Simulation summary

When CuAu-ordered Ga0.5Al0.5N ((001) biaxial strain, ε = +1.6%) is calculated with LAK, the mean atomic volume is 11.3 Å³/atom.

We ran r²SCAN on rock-salt CsF [Fm-3m, cubic] ((001) biaxial strain, ε = -2%) and found that its mean atomic volume is 26.4 Å³/atom. Experimentally, unstrained CsF (Fm-3m) has a volume of 27.11 Å³/atom (diffraction).